DFT results

## hexagonal Rb3Sb [P63/mmc], +1.2% biaxial strain in the (0001) plane
GGA-PBEsol results
remark: doubtful: the gap is so narrow that the bands may be crossed or inverted
calculated minimum direct band gap: 0.202 eV
experiment: unstrained Rb3Sb (β, Fm-3m): band gap 1.0 eV

## CdSnZnO3 [P4mm]
PBEsol+D3(BJ) results
calculated minimum direct band gap: 0.928 eV

## YAl$_4$BN$_6$ [No. 156]
HSE03 results
calculated minimum direct band gap: 3.493 eV

## Na$_2$SnCSiO$_7$ [No. 11]
HSE06@PBE results
calculated minimum direct band gap: 5.151 eV

## ordered Al$_{0.75}$Sc$_{0.125}$In$_{0.125}$N [No. 166]
GGA-PBEsol results
calculated minimum direct band gap: 2.124 eV

## ordered InGa$_{0.5}$Al$_{0.5}$O$_3$ [No. 187], under an applied pressure of 4 GPa
GW (G0W0 from PBEsol) results
calculated minimum direct band gap: 4.309 eV

## NbMnCoAl [No. 216]
PW91 results
calculated minimum direct band gap: 0.150 eV

## T1-phase NaNbO3 [Cmcm], -4.5% biaxial strain in the (001) plane, other dimensions held
HSE06@PBE results
calculated minimum direct band gap: 3.752 eV
experiment: unstrained NaNbO3 (Pbcm): smallest direct gap 4.45 eV (295 K, spectroscopic ellipsometry)

## InGaSeS [P3m1], at 4 GPa
PBEsol+D3(BJ) results
calculated minimum direct band gap: 0.697 eV

## Ba$_2$YTaF$_{12}$ [No. 21]
PBE0@PBE results
calculated minimum direct band gap: 8.127 eV

## CsPbCl$_3$ [No. 160]
HSE06@PBE results
calculated minimum direct band gap: 2.484 eV

## CaCO$_3$ [No. 62], +2.4% isotropic strain within the (001) plane
HSE06@PBE results
calculated minimum direct band gap: 7.087 eV

## GaP [No. 187], under an applied pressure of 1.5 GPa
vdW-DF-cx results
calculated minimum direct band gap: 0.745 eV
experiment: GaP (zincblende, F-43m) at ambient pressure: smallest direct gap 2.78 eV (300 K)

## Al$_2$ZrO$_5$ [No. 63], under biaxial strain of +3% in the (001) plane, other dimensions fixed
rev-vdW-DF2 results
calculated minimum direct band gap: 4.762 eV

## SnBr2 [P42/mnm]
GGA-PBE results
calculated minimum direct band gap: 1.801 eV
experiment: SnBr2 (Pnma): band gap 3.5 eV (single crystal, 300 K, optical absorption)

## MoSe$_2$, 2D sheet, +2.25% in-plane biaxial strain
GFN1-xTB (tight binding) results
calculated minimum direct band gap: 1.081 eV

## K$_2$HgO$_2$ [No. 139], under uniaxial strain of +0.5% in the [110] direction
WC results
calculated minimum direct band gap: 2.235 eV

## GaAs
LDA results
calculated minimum direct band gap: 0.429 eV
experiment: band gap 1.42 eV (zincblende, 298 K)

## ordered W$_{0.25}$Mo$_{0.75}$O$_3$ [No. 6], under biaxial strain of +2.4% in the (001) plane, other dimensions fixed
B3LYP results
calculated minimum direct band gap: 4.211 eV

## pyrargyrite Ag$_3$SbS$_3$, -2.4% isotropic strain within the (0001) plane
HSE06@PBE results
calculated minimum direct band gap: 1.385 eV

## ordered Sn$_{0.5}$Ge$_{0.5}$SSe [No. 6], +2.4% [001] uniaxial strain, lateral dimensions fixed
vdW-DF-cx results
calculated minimum direct band gap: 0.446 eV

## InGaP2 [Pmn21], +3% shear strain between [001] and [100]
HSE06@PBE results
calculated minimum direct band gap: 1.705 eV
experiment: unstrained Ga0.5In0.5P (alloy, F-43m): band gap 1.85 eV (direct)

## ordered In$_{0.5}$Ga$_{0.5}$N [No. 115], under uniaxial strain of -1% in the [100] direction
GGA-PBEsol results
calculated minimum direct band gap: 0.267 eV
experiment: In0.5Ga0.5N (alloy, wurtzite, P63mc): band gap 1.75 eV (film, 295 K, optical absorption)

## InAl3P2As2 [Pmm2], at 1.5 GPa
GGA-PBE results
calculated minimum direct band gap: 1.359 eV